Volume: theory against experiment

Mg3Hg (P63/mmc). Calculations give 21.47 Å³/atom with r2SCAN, 20.59 Å³/atom with PET-MAD-S 1.6 (machine-learned potential), 21.28 Å³/atom with PBE and 21.42 Å³/atom with r²SCAN+rVV10. Measurements give 22.16 Å³/atom (diffraction).

LiCu2P2 (I4/mmm). Calculations give 14.49 Å³/atom with PBE, 13.87 Å³/atom with PBE+D3(BJ), 14.11 Å³/atom with r2SCAN, 13.93 Å³/atom with PBEsol and 13.58 Å³/atom with LDA. Measurements give 14.43 Å³/atom (diffraction).

PrCuSi (P63/mmc). Calculations give 20.72 Å³/atom with r2SCAN. In the lab it is 20.35 Å³/atom (diffraction).

KY2CuS4 (Cmcm). Calculations give 21.01 Å³/atom with PET-OMAD-S+D3(BJ) (machine-learned potential), 23.03 Å³/atom with PBE, 22.86 Å³/atom with HSE06, 22.74 Å³/atom with r2SCAN and 21.94 Å³/atom with PBEsol. Experiment gives 22.50 Å³/atom (diffraction).

BiMnS2Cl (Pnma). Calculations give 22.63 Å³/atom with r2SCAN. In the lab it is 22.68 Å³/atom (diffraction).

C20H14N2O2 (P-1). Calculations give 9.175 Å³/atom with rVV10, 8.861 Å³/atom with SevenNet-l3i5+D3(BJ) (machine-learned potential) and 9.25 Å³/atom with r²SCAN+rVV10. Measurements give 9.74 Å³/atom (293 K, diffraction).

C32H30O8S2 (P-1). Calculations give 9.492 Å³/atom with rVV10, 9.35 Å³/atom with r²SCAN+rVV10 and 9.265 Å³/atom with PET-OMAD-S+D3(BJ) (machine-learned potential). Experiment gives 9.78 Å³/atom (100 K, diffraction).

AmI3O9 (P21/c). Calculations give 15.38 Å³/atom with r2SCAN. Measurements give 15.85 Å³/atom (293 K, diffraction) and 15.39 Å³/atom (203 K, diffraction).

CH4LaNaO7P2 (P21/c). Calculations give 10.73 Å³/atom with r²SCAN+rVV10. Experiment gives 10.98 Å³/atom (298 K, diffraction).

C18H6Ca3O12 (R-3). Calculations give 11.25 Å³/atom with r²SCAN+rVV10. Measurements give 11.47 Å³/atom (190 K, diffraction).

Ti2N (I41/amd). Calculations give 12.05 Å³/atom with LDA and 12.77 Å³/atom with PET-OMat-S (machine-learned potential). Measurements give 12.58 Å³/atom (diffraction).

C2H8AuClN4S2 (C2/c). Calculations give 12 Å³/atom with r²SCAN+rVV10. Experiment gives 12.55 Å³/atom (293 K, diffraction).